{"formula": "Sn3SiGe4", "sg": "R3", "xc": "DFT-r2SCAN", "calculated band gap [eV]": 0.00}
{"formula": "Mg2AsCl", "sg": "R3m, No. 160", "case": "using the Mg2PCl cell parameters", "xc": "DFT-r2SCAN", "calculated band gap [eV]": 0.31}
{"formula": "wurtzite SiC", "case": "wurtzite input cell", "xc": "DFT-HSE06", "calculated band gap [eV]": 3.19, "lab value": "band gap = 3.35 eV (2H, indirect)"}
{"formula": "LiAlO2", "sg": "P6_3/mmc, No. 194", "xc": "DFT-HSE06", "calculated band gap [eV]": 5.73}
{"formula": "ZnSnO2", "sg": "P4mm, No. 99", "xc": "HSE06@PBE", "calculated band gap [eV]": 2.33}
{"formula": "Co3Pd", "sg": "Imm2, No. 44", "case": "-3% [100] uniaxial strain", "xc": "DFT-PBEsol", "calculated band gap [eV]": 0.00}
{"formula": "RbOH", "sg": "Cmcm, No. 63", "case": "biaxially strained by +2% in the (001) plane", "xc": "DFT-PBE", "calculated band gap [eV]": 2.77}
{"formula": "TaSbO5", "sg": "Pmc2_1, No. 26", "xc": "DFT-PBE", "calculated band gap [eV]": 1.64}
{"formula": "Ge4SSeTe2", "sg": "Pm, No. 6", "case": "biaxially strained by -1% in the (010) plane", "xc": "DFT-HSE06", "calculated band gap [eV]": 0.34}
{"formula": "GaAlAsSb", "sg": "P3m1, No. 156", "case": "biaxially strained by +1.6% in the (0001) plane", "xc": "DFT-r2SCAN", "calculated band gap [eV]": 0.54}
{"formula": "NbTe2", "case": "two-dimensional (2D) nanosheet, +2.4% equibiaxial in-plane strain", "xc": "DFT-PBE", "calculated band gap [eV]": 0.00}
{"formula": "normal spinel MgGa2O4", "case": "1.5 GPa", "xc": "DFT-PBE", "calculated band gap [eV]": 3.44}
{"formula": "Cs2Pb2Cl3I3", "sg": "Pmm2, No. 25", "case": "1.5 GPa", "xc": "HSE06@PBE", "calculated band gap [eV]": 2.25}
{"formula": "BaSrZr2O6", "sg": "I-42m, No. 121", "xc": "DFT-r2SCAN", "calculated band gap [eV]": 4.10}
{"formula": "PdMg2Zn", "sg": "P4/mmm", "xc": "DFT-r2SCAN", "calculated band gap [eV]": 0.00}
{"formula": "zinc-blende ZnTe", "case": "under uniaxial strain of +3% in the [110] direction, other dimensions fixed", "xc": "DFT-PBEsol", "calculated band gap [eV]": 0.78, "lab value": "unstrained ZnTe (zincblende, F-43m): band gap = 2.28 eV (300 K)"}
{"formula": "TiTaO4", "sg": "P-42_1m, No. 113", "xc": "SCAN", "remark": "doubtful: the gap is so narrow that the bands may be crossed or inverted", "calculated band gap [eV]": 0.11}
{"formula": "AlN", "sg": "P-6m2, No. 187", "xc": "r2SCAN+D3(BJ)", "calculated band gap [eV]": 0.77, "lab value": "AlN (adamantine, P63mc): band gap = 6.2 eV (300 K)"}
{"formula": "K2CdF2Cl2", "sg": "P4/mmm, No. 123", "xc": "PBE0", "calculated band gap [eV]": 5.55}
{"formula": "BaCuF4", "sg": "Cmc21", "case": "-3% uniaxial strain along [001], other dimensions held", "xc": "DFT-PBEsol", "calculated band gap [eV]": 0.00}
{"formula": "YInN2", "sg": "P3m1", "xc": "DFT (LDA)", "calculated band gap [eV]": 1.24}
{"formula": "PtO2", "case": "sheet", "xc": "DFT-PBEsol", "calculated band gap [eV]": 1.67}
{"formula": "TiTaC2", "sg": "Pmmn, No. 59", "case": "+1.6% [100] uniaxial strain", "xc": "DFT-r2SCAN", "calculated band gap [eV]": 0.00}
{"formula": "Zr2N2ClBr", "sg": "Pmm2", "case": "+1.6% biaxial strain in the (001) plane", "xc": "DFT (LDA)", "calculated band gap [eV]": 1.61}
{"formula": "In4GaAs5", "sg": "Imm2, No. 44", "case": "shear strain of +2.25% between the [010] and [100] directions", "xc": "DFT-HSE06", "calculated band gap [eV]": 0.44, "lab value": "In0.8Ga0.2As (alloy, zinc blende, F-43m): band gap = 0.51 eV (film, 300 K, photoluminescence)"}
{"formula": "CaSnTi2O6", "sg": "Pmm2, No. 25", "xc": "r2SCAN+rVV10", "calculated band gap [eV]": 2.10}
{"formula": "Sc2AlBN4", "sg": "Cm, No. 8", "case": "using the Ga2AlBN4 cell parameters", "xc": "DFT-PBE", "calculated band gap [eV]": 1.96}
{"formula": "La2ScYO6", "sg": "P4/mmm, No. 123", "xc": "DFT-PBEsol", "calculated band gap [eV]": 1.83}
{"formula": "Y6GaAlN8", "sg": "C2/m, No. 12", "xc": "B3LYP+D3(BJ)", "calculated band gap [eV]": 1.98}
{"formula": "Co2PdNi2", "sg": "R-3m, No. 166", "case": "biaxially strained by +2% in the (0001) plane", "xc": "DFT-PBEsol", "calculated band gap [eV]": 0.00}
{"formula": "CoSe", "sg": "P63/mmc", "case": "at 3 GPa", "xc": "DFT-HSE06", "calculated band gap [eV]": 0.00}
{"formula": "SnSe", "sg": "Cmcm, No. 63", "case": "-1% [100] uniaxial strain", "xc": "HSE06@PBE", "calculated band gap [eV]": 0.70, "lab value": "unstrained SnSe (Pnma): band gap = 0.85 eV (300 K, infrared absorption edge)"}